Simulation summary

| Formula | Symmetry | System | Functional | Remark | Result | lab value |
|---|---|---|---|---|---|---|
| CsRbK2S2 | P4mm | - | r2SCAN | - | formation energy from the elements -1.2 eV atom⁻¹ | - |
| CaPtSiGe2 | I4mm | -1.2% biaxial strain in the (110) plane | HSE06 | - | N(E) within ~0.2 eV of E<sub>F</sub> 0.269 states/eV per atom; strain energy E<sub>s</sub> 2.543 meV/atom; avg. in-plane stress (+ = tension) -1.808 GPa | - |
| As2 La1 Li3 | P-3m1 | - | PBEsol | - | mean atomic volume 19 Å3/atom | - |
| Co2 Gd2 Ge1 Si5 | Amm2 | - | r2SCAN | - | mean atomic volume 16 Å3/atom | - |
| Ge1 Sb1 Sc1 Te4 | R3m | - | rVV10 | - | N(E) within ~0.2 eV of E<sub>F</sub> 0.094 states/eV per atom; Voigt–Reuss–Hill shear modulus 21.02 GPa; Hill Young's modulus E<sub>H</sub> 52.56 GPa; elastic stiffness constant C<sub>11</sub> 70.48 GPa; elastic stiffness constant C<sub>12</sub> 21.40 GPa; elastic stiffness constant C<sub>13</sub> 22.99 GPa | - |
| Ag3 Co1 | I4/mmm | - | EAM (force field) | not the ground state | elastic stiffness constant C<sub>44</sub> 65.29 GPa; polycrystalline Poisson's ratio ν (Hill average) 0.344; longitudinal wave speed c<sub>L</sub> in a polycrystal 4.261 km/s; polycrystalline transverse sound velocity 2.078 km/s; Debye temperature from elastic wave velocities 278.0 K | - |
| Hf1 Pd6 Sn1 | Fm-3m | - | r2SCAN | - | mean atomic volume 16 Å3/atom | - |
| ZnSc2In | Pmmm | - | MACE-MPA-0 (machine-learned potential) | - | Voigt–Reuss–Hill shear modulus 36.41 GPa; Hill Young's modulus E<sub>H</sub> 91.30 GPa; polycrystalline Poisson's ratio ν (Hill average) 0.254; longitudinal wave speed c<sub>L</sub> in a polycrystal 4.521 km/s; polycrystalline transverse sound velocity 2.597 km/s; Debye temperature from elastic wave velocities 312.4 K | - |
| Ag2 Mg1 Sr3 | P4/mmm | - | PBEsol | - | formation energy from the elements -0.2 eV atom⁻¹ | - |
| Ba2 Br1 N2 | C2/c | - | PET-MAD-S 1.6 (machine-learned potential) | - | bulk modulus K 37 GPa | - |
| Al1 Au1 Fe1 Ta1 | F-43m | - | r2SCAN | not the ground state | N(E) within ~0.2 eV of E<sub>F</sub> 0.451 states/eV per atom; mean Fermi speed 4.677 10⁵ m/s; spin polarization near E<sub>F</sub> -44.51 %; largest local magnetic moment (spin contribution) 2.260 μ_B | - |
| Al1 Lu1 O6 Y2 | R-3 | on the lattice of La2LuAlO6 | HSE06+BSE | - | n<sub>BSE</sub>(589 nm) 2.077 | - |
| Al1 Ba2 Si3 | Imm2 | - | PBEsol | - | bulk modulus K 50 GPa | - |
| Ni3Ag | Pm-3m | on the lattice of Ni3In | TPSS | - | N(E) within ~0.2 eV of E<sub>F</sub> 1.201 states/eV per atom; mean Fermi speed 2.754 10⁵ m/s; spin polarization near E<sub>F</sub> -68.52 %; largest local magnetic moment (spin contribution) 0.544 μ_B | - |
| Ca2 Cu1 La1 | P4mm | - | r2SCAN | - | unit-cell edge length a 3.654 Å; cell parameter along the c axis 9.715 Å; ρ<sub>calc</sub> 3.619 g/cm³; average nearest-neighbor distance 3.233 Å | - |
| Ir4 N1 | Pm-3m | - | PBEsol | - | bulk modulus K 338 GPa | - |
| Cd1 Cu2 Se3 Si1 Te1 | Cm | - | PBEsol+SOC | - | theoretical minimum direct band gap 0.189 eV | - |
| Al2 As2 Ga3 P3 | R3m | - | PET-OMAD-S (machine-learned potential) | - | mean atomic volume 21 Å3/atom | - |
| Be1 Cd1 Hg1 Te3 | Cm | - | r2SCAN | - | CBM effective mass 0.10 m_0 | - |
| B1 Ca3 N3 | P4/mmm | - | MS0 | - | mean atomic volume 15 Å3/atom | volume 14.78 Å³/atom (diffraction) |
| ZrPtSn | F-43m | -3% uniaxial strain along [001] | BEEF-vdW | - | mean atomic volume 22 Å3/atom | - |
| In4NP2As | Pm | - | PET-MAD-S 1.6 (machine-learned potential) | - | formation energy from the elements -0.2 eV atom⁻¹ | - |
| Ca1 Cu1 La1 Ni1 | Amm2 | - | PBEsol | - | intrinsic resistivity at 300 K 39 μΩ cm | - |
| Ag1 Mn3 N1 | P-4m2 | - | r2SCAN | - | mean atomic volume 13 Å3/atom | Ag1 Mn3 N1 (Pm-3m): volume 12.99 Å³/atom (diffraction) |
| Ag1 Pt8 | I4/mmm | - | HSE12s | - | theoretical energy gap 0.0 eV | - |
| C2 Sc3 | R-3m | - | SevenNet-0 (machine-learned potential) | - | formation energy from the elements -0.6 eV atom⁻¹ | - |
| zinc-blende SiGe | - | +1.5% biaxial strain in the (111) plane, other dimensions held | PBEsol | - | strain energy E<sub>s</sub> 5.981 meV/atom; avg. in-plane stress (+ = tension) 2.914 GPa | - |
| Hf1 O8 Sr1 V2 | C2/m | -0.75% uniaxial strain along [001] | PBEsol | - | strain energy E<sub>s</sub> 0.224 meV/atom; axial stress under uniaxial loading (tensile positive) -0.626 GPa | - |
| F4 Lu1 S4 Sc3 | I4mm | +0.75% biaxial strain in the (110) plane | r2SCAN | - | frequency of the lowest Γ-point optical mode (negative values denote imaginary frequencies) 88.47 cm⁻¹ | - |
| corundum-type chromium sesquioxide | - | - | r2SCAN | not the ground state | net spin moment 1.2 Bohr magnetons per atom | - |
| K1 Na2 O1 P1 S3 | Cm | at 0.5 GPa | PBEsol | - | low-frequency dielectric constant 8 | - |
| In2Al3AsP4 | R3m | - | HISS | - | theoretical minimum direct band gap 2.960 eV; directionally averaged hole effective mass (harmonic mean) 0.307 m_0 | - |